* Cs2SiF6 (space group No. 225): SevenNet-0 (machine-learned potential) volume per atom 21 Å³/atom; vs experimental value: volume = 19.52 Å³/atom (diffraction)
* In-Cu-Sn compound InCuSn8 (space group No. 21): PET-OMat-S (machine-learned potential) volume per atom 27 Å³/atom
* Sc2PbSb (space group Cmcm): r²SCAN elastic Debye temperature θD 251.3 K
* Nb-Mn compound Nb2Mn (space group No. 139): PET-OMat-S (machine-learned potential) volume per atom 16 Å³/atom
* Cu2HgSnTe4 (space group I-42m), +1.5% biaxial strain in the (100) plane: GGA-PBEsol volume per atom 30 Å³/atom
* mercury zinc telluride (Hg3ZnTe4) (space group No. 7): MACE-MPA-0 (machine-learned potential) volume per atom 35 Å³/atom
* MgHg3SSe3 (space group P3m1): GGA-PBEsol volume per atom 27 Å³/atom
* cerium palladium platinum nitride (Ce4PdPtN4) (space group No. 65): GGA-PBEsol DOS near EF (about ±0.2 eV) 1.849 states/eV per atom
* trigonal BaSi2, (11-20)-plane biaxial strain: -1.5%: MS1 DOS near EF (about ±0.2 eV) 0.235 states/eV per atom, average electron speed at the Fermi level 5.632 10⁵ m/s, total energy per atom referenced to zero strain 4.597 meV/atom, average in-plane stress (tensile positive) -1.818 GPa
* Nb5Co (space group Cmmm): GGA-PBEsol DOS near EF (about ±0.2 eV) 0.942 states/eV per atom
* Cu-Ag-Ga compound Cu4AgGa (space group No. 65): optB88-vdW calculated bandgap energy 0.0 eV
* Fe-Sn compound Fe5Sn (space group No. 164), (0001)-plane biaxial strain: -3%: r²SCAN DOS near EF (about ±0.2 eV) 0.574 states/eV per atom, spin polarization near the Fermi level -37.40 %, largest on-site spin moment 2.805 Bohr magnetons, total energy per atom referenced to zero strain 27.89 meV/atom, average in-plane stress (tensile positive) -10.90 GPa